When In3TeSeS [Cm] is calculated with PBE+D3(BJ), the directional harmonic mean hole mass ⟨1/mh*⟩⁻¹ is 0.220 m_0.

We ran DFT (PBE) on fluorite-type CoSi2 [Fm-3m] (P = 3 GPa) and found that its unit cell dimension a is 5.331 angstrom, its mass density is 5.046 g cm⁻³, its mean nearest-neighbour (NN) spacing is 2.308 angstrom, its minimum distance from Si to its nearest neighbors is 2.308 angstrom, its maximum distance from Si to its first-shell neighbors is 2.308 angstrom and its volume change is -1.601 %. In experiments on CoSi2 (CaF2 type, Fm-3m) at ambient pressure, the density is 4.92 g/cm³. In experiments on CoSi2 (cubic, Fm-3m) at ambient pressure, a = 5.365 Å.

When MoPbO2S [P4/mmm] is calculated with r2SCAN meta-GGA, the near-Fermi-level density of states (DOS, window half-width ≈ 0.2 eV) is 0.490 states/eV per atom.

We ran DFT (PBE) on SnNiMn5Ge [Amm2] (uniaxial [001] strain of -1.5%) and found that its cell volume per atom is 12.8 Å3/atom.

We ran DFT (PBE) on PdPtSe2S2 [P2_1] (remark: doubtful: it includes the strain energy of another functional's geometry) and found that its ΔHf is -0.26 eV per atom.

We ran PW91 on Pt3Pd3FeMn [Amm2] and found that its net magnetic moment μ is 1.07 μ_B/atom.

We ran rigid-ion Morse (force field) on GeSi3O8 [C2] (uniaxial strain ∥ [100]: -2.4%, transverse dimensions constant) and found that its total energy per atom referenced to zero strain is 1.176 meV atom⁻¹ and its uniaxial stress σ (positive in tension) is -1.074 GPa.

When MnSe2O6 [P2_1/c] (uniaxial [001] strain of +3%) is calculated with r2SCAN meta-GGA (remark: doubtful), the conduction-band effective mass is 1.16 m_0.

When 4H-ZnS is calculated with Stillinger-Weber (force field), the cell volume per atom is 19.7 Å3/atom. When ZnS (P63mc) is measured, the volume is 19.81 Å³/atom (4-layer polytype, diffraction).

We ran r2SCAN+rVV10 on MoSeTe [P-6m2] and found that its calculated band gap Eg is 0.68 eV.

When NbTa3O10 [Amm2] (uniaxial [100] strain of +0.5%) is calculated with HSE06 hybrid DFT, the calculated direct gap Eg,dir is 4.231 eV.

We ran PBE+D4 on RbLaAl2As2 [Pm] and found that its cell volume per atom is 32.6 Å3/atom.

We ran vdW-DF-cx on Zr2PbBaO6 [Pmm2] and found that its calculated band gap Eg is 3.34 eV.

We ran DFT-LDA on Bi2Se3 [Pnma] and found that its maximum distance from Bi to its first-shell neighbors is 3.332 angstrom.

We ran DFT (PBEsol) on Zn4S3Se [P3m1] (uniaxial [11-20] strain of -2%) and found that its conduction-band effective mass is 0.15 m_0.

We ran AM05 on NbYO4 [P-4m2] and found that its calculated direct gap Eg,dir is 2.113 eV. Measurements on NbYO4 (C2/c) find a band gap of 4.1 eV (powder, absorption edge and luminescence excitation).

When Os2KS6 [Fd-3m] (P = 8 GPa) is calculated with r2SCAN meta-GGA, the unit cell dimension a is 11.44 angstrom, the mass density is 5.431 g cm⁻³, the mean nearest-neighbour (NN) spacing is 2.394 angstrom, the minimum distance from K to its nearest neighbors is 3.209 angstrom, the maximum distance from K to its first-shell neighbors is 3.209 angstrom and the volume change is -12.46 %.

When NbCuO3 [R3c] is calculated with r2SCAN meta-GGA, the calculated band gap Eg is 0.73 eV. When NbCuO3 (monoclinic, C2/m) is measured, the band gap is 2.0 eV.

We ran PW91 on Mo2GeSi3 [Amm2] (remark: doubtful) and found that its near-Fermi-level density of states (DOS, window half-width ≈ 0.2 eV) is 0.103 states/eV per atom.

When Ti2GeSi3 [P2/c] ((001) plane strained biaxially by +2%, remaining dimensions unchanged) is calculated with DFT (PBEsol), the near-Fermi-level density of states (DOS, window half-width ≈ 0.4 eV) is 0.361 states/eV per atom, the total energy per atom referenced to zero strain is 11.50 meV atom⁻¹ and the average in-plane stress (tensile positive) is 6.195 GPa.

When Pt3Al [Pm-3m] is calculated with DFT (PBE), the cell volume per atom is 15.1 Å3/atom.

We ran MS2 on NbTaV2O8 [C2/m] (remark: doubtful: it includes the strain energy of another functional's geometry) and found that its ΔHf is -2.71 eV per atom.

When Mg2Na2CS [P4mm] is calculated with DFT (PBEsol), the ΔHf is -0.22 eV per atom.

When WTaCN [Pmm2] (uniaxial [001] strain of +1.5%) is calculated with rev-vdW-DF2, the calculated band gap Eg is 0.00 eV.